{"formula": "cubic zirconium(III) nitride", "xc": "r²SCAN", "single-crystal elastic constant C44 [GPa]": 124.7, "ν (Hill average)": 0.251, "v_L (polycrystal) [km/s]": 8.096, "transverse acoustic velocity v_T in polycrystalline form [km/s]": 4.667, "Debye temperature derived from elastic moduli [K]": 672.5, "lab value": "C44 = 138 GPa (295 K, neutron scattering), Poisson's ratio = 0.25, Debye temperature = 515 K (B1, calorimetric, computed per mole of metal atoms only, low-temperature specific heat)"}
{"formula": "tellurium-I", "xc": "PET-OMat-S (machine-learned potential)", "single-crystal elastic constant C44 [GPa]": 22.77, "ν (Hill average)": 0.295, "v_L (polycrystal) [km/s]": 2.570, "transverse acoustic velocity v_T in polycrystalline form [km/s]": 1.385, "Debye temperature derived from elastic moduli [K]": 140.5, "lab value": "C44 = 30.9 GPa (at room temperature, on a single crystal), Poisson's ratio = 0.33 (hexagonal), longitudinal speed of sound = 2610 m/s (hexagonal, 293 K), transverse speed of sound = 1.41 km/s (polycrystal, 98% dense, ultrasonic pulse-echo), Debye temperature = 153 K (low-temperature value)"}
{"formula": "SnZnSeTe", "sg": "P3m1", "xc": "GGA-PBE", "single-crystal elastic constant C44 [GPa]": -9.95}
{"formula": "elemental iron", "sg": "Fm-3m, #225", "xc": "GGA-PBEsol", "single-crystal elastic constant C44 [GPa]": 261.6, "ν (Hill average)": 0.238, "v_L (polycrystal) [km/s]": 7.655, "transverse acoustic velocity v_T in polycrystalline form [km/s]": 4.487, "Debye temperature derived from elastic moduli [K]": 689.8, "lab value": "Fe (Im-3m): longitudinal speed of sound = 5.9 km/s (isotropic material), Debye temperature = 453 K (calorimetric, heat capacity Debye fit); Fe (cubic): transverse speed of sound = 3.23 km/s (0 K); Fe (α, Im-3m): Poisson's ratio = 0.28 (293 K)"}
{"formula": "In2BP3", "sg": "P3m1", "xc": "MACE-MPA-0 (machine-learned potential)", "single-crystal elastic constant C44 [GPa]": 21.79, "ν (Hill average)": 0.374, "empirically predicted hardness H_V [GPa]": 2.926, "v_L (polycrystal) [km/s]": 4.757, "transverse acoustic velocity v_T in polycrystalline form [km/s]": 2.131, "Debye temperature derived from elastic moduli [K]": 256.9}
{"formula": "CdZnCl4", "sg": "I-4", "xc": "PET-MAD-S 1.6 (machine-learned potential)", "single-crystal elastic constant C44 [GPa]": 7.46}
{"formula": "K2Be2AsP", "sg": "P-6m2, #187", "xc": "PET-OMAD-S (machine-learned potential)", "single-crystal elastic constant C44 [GPa]": 22.13}
{"formula": "In3GaN4", "sg": "R3m", "xc": "GGA-PBEsol", "single-crystal elastic constant C44 [GPa]": 49.51, "ν (Hill average)": 0.322, "empirically predicted hardness H_V [GPa]": 8.737, "v_L (polycrystal) [km/s]": 5.718, "transverse acoustic velocity v_T in polycrystalline form [km/s]": 2.928, "Debye temperature derived from elastic moduli [K]": 400.8}
{"formula": "PtNiAl4", "sg": "I422", "xc": "MACE-MPA-0 (machine-learned potential)", "single-crystal elastic constant C44 [GPa]": 42.19, "ν (Hill average)": 0.329, "v_L (polycrystal) [km/s]": 5.594, "transverse acoustic velocity v_T in polycrystalline form [km/s]": 2.825, "Debye temperature derived from elastic moduli [K]": 380.5}
{"formula": "MnCoNi6", "sg": "P4/mmm, #123", "xc": "MEAM (force field)", "single-crystal elastic constant C44 [GPa]": 109.9}
{"formula": "CoCu", "sg": "P-6m2, #187", "xc": "PET-OMat-S (machine-learned potential)", "single-crystal elastic constant C44 [GPa]": 48.67, "ν (Hill average)": 0.331, "v_L (polycrystal) [km/s]": 5.367, "transverse acoustic velocity v_T in polycrystalline form [km/s]": 2.698, "Debye temperature derived from elastic moduli [K]": 400.9}
{"formula": "B2 LiMg", "sg": "Pm-3m, #221", "xc": "r²SCAN+D3(BJ)", "single-crystal elastic constant C44 [GPa]": 31.65, "ν (Hill average)": 0.223, "v_L (polycrystal) [km/s]": 6.322, "transverse acoustic velocity v_T in polycrystalline form [km/s]": 3.773, "Debye temperature derived from elastic moduli [K]": 461.2}
{"formula": "ordered Hg0.5Zn0.5Te", "sg": "P-4m2, #115", "xc": "PET-OMat-S (machine-learned potential)", "single-crystal elastic constant C44 [GPa]": 24.45, "ν (Hill average)": 0.301, "v_L (polycrystal) [km/s]": 3.019, "transverse acoustic velocity v_T in polycrystalline form [km/s]": 1.611, "Debye temperature derived from elastic moduli [K]": 166.9}
{"formula": "Bh-ordered CoPt", "xc": "SevenNet-l3i5 (machine-learned potential)", "single-crystal elastic constant C44 [GPa]": 59.29}
{"formula": "CuZn5O6", "sg": "P3m1", "xc": "MACE-MPA-0 (machine-learned potential)", "single-crystal elastic constant C44 [GPa]": 28.09}
{"formula": "IrCuAl2", "sg": "P4/mmm, #123", "xc": "PET-OMat-S (machine-learned potential)", "single-crystal elastic constant C44 [GPa]": 99.72, "ν (Hill average)": 0.322, "v_L (polycrystal) [km/s]": 5.079, "transverse acoustic velocity v_T in polycrystalline form [km/s]": 2.601, "Debye temperature derived from elastic moduli [K]": 363.9}
{"formula": "hafnium(III) nitride", "sg": "Fm-3m, #225", "case": "same cell size and shape as TiN", "xc": "r²SCAN", "single-crystal elastic constant C44 [GPa]": 151.9, "ν (Hill average)": 0.308, "v_L (polycrystal) [km/s]": 7.573, "transverse acoustic velocity v_T in polycrystalline form [km/s]": 3.990, "Debye temperature derived from elastic moduli [K]": 626.5, "lab value": "unstrained HfN (NaCl type, Fm-3m): Debye temperature = 291 K (298 K, diffraction, X-ray Debye-Waller factors); unstrained HfN (cubic, Fm-3m): Poisson's ratio = 0.25"}
{"formula": "NbRh3", "sg": "Pm-3m, #221", "xc": "GGA-PBEsol", "single-crystal elastic constant C44 [GPa]": 202.7, "free-carrier plasma energy averaged over all directions [eV]": 5.691, "mean ρ_0 × λ over crystal directions [10⁻¹⁶ Ω m²]": 9.373, "ν (Hill average)": 0.256, "v_L (polycrystal) [km/s]": 6.556, "transverse acoustic velocity v_T in polycrystalline form [km/s]": 3.754}
{"formula": "GaBNAs", "sg": "P3m1, #156", "xc": "MACE-MPA-0 (machine-learned potential)", "single-crystal elastic constant C44 [GPa]": 39.76}
{"formula": "cadmium tin nitride", "sg": "P-4m2, #115", "case": "same cell size and shape as ZnSnN2", "xc": "GGA-PBE", "remark": "doubtful", "single-crystal elastic constant C44 [GPa]": 46.12, "ν (Hill average)": 0.433, "v_L (polycrystal) [km/s]": 5.805, "transverse acoustic velocity v_T in polycrystalline form [km/s]": 1.996, "Debye temperature derived from elastic moduli [K]": 280.9}
{"formula": "AlBNAs", "sg": "P-6m2, #187", "xc": "PET-MAD-S 1.6+D3(BJ) (machine-learned potential)", "single-crystal elastic constant C44 [GPa]": 4.27, "ν (Hill average)": 0.270}
{"formula": "YSc2InN4", "sg": "R-3m", "xc": "PET-MAD-S 1.6+D3(BJ) (machine-learned potential)", "single-crystal elastic constant C44 [GPa]": 111.5, "ν (Hill average)": 0.222, "v_L (polycrystal) [km/s]": 7.697, "transverse acoustic velocity v_T in polycrystalline form [km/s]": 4.600, "Debye temperature derived from elastic moduli [K]": 656.7}
{"formula": "bismuth monotelluride", "sg": "P-3m1, #164", "xc": "PBE+D3(BJ)", "single-crystal elastic constant C44 [GPa]": 39.25, "ν (Hill average)": 0.248}
{"formula": "Pt2NiCu3", "sg": "P-3m1, #164", "xc": "EAM (force field)", "single-crystal elastic constant C44 [GPa]": 40.83, "ν (Hill average)": 0.369, "v_L (polycrystal) [km/s]": 3.901, "transverse acoustic velocity v_T in polycrystalline form [km/s]": 1.775, "Debye temperature derived from elastic moduli [K]": 256.8}